Calculated properties

[hybrid DFT (HSE06)] SrTa2O6 [C2/m]: calculated bandgap = 5.8 eV [experimental value: SrTa2O6 (Pnma): band gap 4.4 eV (powder, diffuse-reflection absorption spectroscopy)]